With DFT-LDA, we obtain for InAl2P3 (space group I-4m2) a lattice parameter a of 3.939 Å and a unit-cell parameter c of 16.70 Å. Calculations on an oxygen-for-nitrogen substitution (next to 3 Si) in Ge3Si3N8 (space group P-6) (site fraction 1/16) with DFT (PBEsol) yield a lattice parameter a of 7.924 Å, a unit-cell parameter c of 3.011 Å, a mean dopant-site bond length (CN = 3) of 1.814 Å and a relative variation of the volume per atom of 1.684 %. With r2SCAN meta-GGA, we obtain for Si substituting for N (site 1 of 2) in Ga2NP (space group P3m1) (1 in 8) a lattice parameter a of 3.564 Å, a unit-cell parameter c of 11.81 Å, a mean dopant-site bond length (CN = 4) of 2.294 Å and a relative variation of the volume per atom of 4.176 %. With DFT-LDA, we obtain for Ag substituting for Mg in MgSc4CdAl2 (space group R-3m) (1 in 4) a lattice parameter a of 4.785 Å, a unit-cell parameter c of 23.46 Å, a mean dopant-site bond length (CN = 8) of 2.891 Å and a relative variation of the volume per atom of -0.438 %. With PBE+D3(BJ), we obtain for Sb2SeTe2 (space group R3m) a lattice parameter a of 4.194 Å and a unit-cell parameter c of 29.04 Å. Calculations on GeSiO4 (space group I4_1md) with DFT (PBEsol) yield a lattice parameter a of 6.098 Å and a unit-cell parameter c of 5.569 Å. With PBE+D3(BJ), we obtain for Ga4Se3Te3 (space group Cm) a lattice parameter a of 15.34 Å, a unit-cell edge length b of 3.831 Å, a unit-cell parameter c of 8.362 Å, a density of 6.112 g cm⁻³, a mean distance to the closest neighbouring atom of 2.629 Å and a β (conventional cell) of 96.35 °. Calculations on GeCrTe3 (space group R-3) with r2SCAN+D3(BJ) yield a lattice parameter a of 6.863 Å, a unit-cell parameter c of 20.67 Å, a density of 5.995 g cm⁻³, a mean distance to the closest neighbouring atom of 2.583 Å and an average interlayer spacing of 6.891 Å. Measurements on it find a = 6.829, c = 20.58 Å (powder X-ray diffraction) and a density of 6.091 g/cm³ (trigonal, 293 K, calculated from X-ray cell). With DFT-LDA, we obtain for a hafnium-for-niobium substitution in NbP (space group I4_1md) (site fraction 1/18) a lattice parameter a of 3.303 Å, a unit-cell parameter c of 11.28 Å, a mean dopant-site bond length (CN = 6) of 2.548 Å and a relative variation of the volume per atom of 0.701 %. With DFT (PBEsol), we obtain for CaHfAg2Sn4 (space group P4/mmm) a lattice parameter a of 4.525 Å and a unit-cell parameter c of 8.557 Å. Calculations on a lead-for-indium substitution in InGaSe2 (space group P-6m2) (site fraction 1/8) with PBE+D3(BJ) yield a lattice parameter a of 3.910 Å, a unit-cell parameter c of 16.48 Å, a mean dopant-site bond length (CN = 4) of 2.834 Å and a relative variation of the volume per atom of 1.135 %. Calculations on a gallium-for-zinc substitution in hexagonal ZnTe (space group P6_3mc) (12.5% Ga-doped, under +1% (0001) epitaxial strain) with DFT (PBE) yield a lattice parameter a of 4.403 Å, a unit-cell parameter c of 7.169 Å, a mean dopant-site bond length (CN = 4) of 2.802 Å and a relative variation of the volume per atom of 0.839 %.